Simulation summary

Formula & Space group & Case & Method & Remark & Result & lab value \\
\hline
ordered Hf$_{0.75}$Zr$_{0.25}$Se$_{2}$ & Pmm2, no. 25 & - & DFT (PBE) & doubtful: the gap is so narrow that the bands may be inverted & effective mass of electrons 0.47 m0 & - \\
HfSSe & - & two-dimensional (2D) nanosheet & DFT (PBEsol) & - & CBM depth below vacuum 5.06 eV & - \\
ordered WS$_{0.25}$Se$_{1.75}$ & P3m1, no. 156 & (0001) biaxial strain, ε = +1.6% & GFN1-xTB (tight binding) & - & hole eff. mass (directional harmonic avg.) 0.762 m0; E$_{strained}$ − E$_{unstrained}$ 5.856 meV/atom; average in-plane normal stress (+ tensile, − compressive) 3.093 GPa & - \\
Ni$_{6}$BSi$_{2}$ & P$\bar{6}$2m, no. 189 & - & r2SCAN meta-GGA & - & V/N 10.0 Å³/atom & volume 10.38 Å³/atom (diffraction) \\
LaBiAl$_{2}$O$_{6}$ & P4$_{2}$/mcm, no. 132 & at p = 16 GPa & DFT (PBEsol) & - & theoretical minimum vertical band gap 3.187 eV & - \\
A15 Ta$_{3}$Au & Pm$\bar{3}$n, no. 223 & (001) biaxial strain, ε = +1.5% & PET-OMat-S (machine-learned potential) & - & E$_{strained}$ − E$_{unstrained}$ 8.553 meV/atom; average in-plane normal stress (+ tensile, − compressive) 4.939 GPa & - \\
Ga$_{4}$Al$_{4}$NP$_{7}$ & Cm, no. 8 & - & DFT (PBE) & - & V/N 19.5 Å³/atom & - \\
MgSnZnO$_{3}$ & P3m1, no. 156 & - & DFT-LDA & - & theoretical minimum vertical band gap 1.109 eV & - \\
CoPtFe & I4mm & - & PET-OMat-S (machine-learned potential) & - & V/N 13.0 Å³/atom & - \\
Sc$_{3}$AlO$_{6}$ & Cm, no. 8 & - & SevenNet-0 (machine-learned potential) & without LO-TO splitting & top zone-centre optical mode 695 1/cm & - \\
Ru2GeSi & Fm-3m & - & DFT (PBE) & - & second-order elastic constant C$_{44}$ 58.86 GPa; Drude plasma energy ħω_p averaged over directions 6.054 eV; ⟨ρλ⟩ (orientational average) 14.53 10⁻¹⁶ Ω m²; ν$_{H}$ 0.331; polycrystalline longitudinal elastic wave velocity v$_{l}$ 6.097 km s⁻¹; transverse acoustic velocity v$_{T}$ in polycrystalline form 3.066 km s⁻¹ & - \\
ordered Mg$_{0.5}$Cd$_{0.5}$ZnSiO$_{4}$ & C2, no. 5 & (010) biaxial strain, ε = -0.5% & r2SCAN meta-GGA & doubtful & hole eff. mass (directional harmonic avg.) 2.845 m0 & - \\